* Nb2S3Se [P3m1], neutral Se-on-S antisite defect (site 1 of 3), 24-atom cell, from the pure elements: PET-OMat-S (machine-learned potential) (remark: doubtful: it includes the strain energy of another functional's geometry) defect formation energy 0.37 eV
* rock-salt SnSe [Fm-3m], neutral Se-on-Sn antisite, 32-atom cell, Se-rich: PBEsol (remark: doubtful) defect formation energy 0.86 eV
* In2Al2AsSb3 [Pm], neutral Sb vacancy (site 3 of 6), 32-atom cell, from the pure elements: PBE+D3(BJ) (remark: doubtful: it includes the strain energy of another functional's geometry) defect formation energy 2.63 eV
* PbZnO2 [P4mm], sheet, 2 layers: rVV10 cleavage energy 0.53 J/m2
* ScGa2AlO6 [Cm], neutral O vacancy (next to 1 Ga), 30-atom cell, from the pure elements: r2SCAN (remark: doubtful: it includes the strain energy of another functional's geometry) defect formation energy 5.20 eV
* Ba2H6LiNaPd2 [P-3m1]: WC electron effective mass m* 0.43 m_e
* AlGaIn2Sb4 [P3m1]: PBEsol minimum optical phonon frequency ω_min at the Γ point (imaginary modes negative) 27.63 cm^-1
* WS2 [P63/mmc], sheet, 5 layers: RPBE EA 3.79 eV [experiment: WS2 (R3m): electron affinity = 3.62 eV (film, 1 layer, inverse photoemission with UPS)]